Task: estimate the PBE result for rhombohedral LaYCr2O6 (R3, no. 146).
Answer: lattice parameter a 5.503 Å, unit cell dimension c 13.27 Å, ρ 6.124 g cm⁻³, mean nearest-neighbour (NN) spacing 2.048 Å, distance from chromium to the closest atom in its first coordination shell 1.976 Å and first-shell Cr bond distance (max.) 2.003 Å

Task: estimate the GW (G0W0 from PBEsol) result for rhombohedral Li2ZrWO6 (R3, no. 146).
Answer: calculated direct band gap 4.692 eV

Task: estimate the PBEsol result for a freestanding sheet of NbMoS3Se (ε_xx = +1.5%, other strain components zero, x ∥ shortest lattice vector).
Answer: calculated bandgap 0.00 eV

Task: estimate the WC result for hexagonal AgBi2 (P6/mmm, no. 191).
Answer: electronic density of states near the Fermi level (within about 0.2 eV) 0.455 states/eV per atom and mean carrier speed at the Fermi energy 9.058 10⁵ m/s

Q: What does PBEsol give for a freestanding sheet of WMoTe4 (biaxial strain ε_∥ = +1%)?
A: The electron work function is 4.52 eV.

Task: estimate the r2SCAN result for TiNbRu4IrAl3 (Amm2) (-2.25% biaxial strain in the (100) plane).
Answer: energy relative to the unstrained structure 19.62 meV per atom and direction-averaged in-plane stress σ_ip (positive for tension) -9.536 GPa

Q: What does PBE give for Mg8Ni3In (P-3c1)?
A: The formation energy from the elements is -0.13 eV atom⁻¹.

Experiment gives Nb3Ga2 (P4/mbm) a volume of 16.77 Å³/atom (diffraction).
Task: estimate the PBE result for tetragonal Nb3Ga2 (P4/mbm, no. 127).
Answer: volume 17.0 Å³ per atom

Q: What does PBE give for tetragonal LaTaO4 (lanthanum orthotantalate) (P-4m2, no. 115) (pressure: 4.5 GPa)?
A: The m_h* (harmonic average over directions) is 2.551 mₑ.

Task: estimate the r2SCAN result for trigonal Zn2SSe (P3m1, no. 156) ((0001) biaxial strain, ε = +2%).
Answer: energy relative to the unstrained structure 6.819 meV per atom and direction-averaged in-plane stress σ_ip (positive for tension) 2.797 GPa

Task: estimate the HSE03 result for monoclinic SnSi7 (Pm, no. 6).
Answer: calculated bandgap 0.36 eV

Q: What does PET-MAD-S 1.6 (machine-learned potential) give for monoclinic NaOH (P21/m) (-1% biaxial strain in the (001) plane)?
A: The energy relative to the unstrained structure is 0.731 meV per atom and the direction-averaged in-plane stress σ_ip (positive for tension) is -1.181 GPa.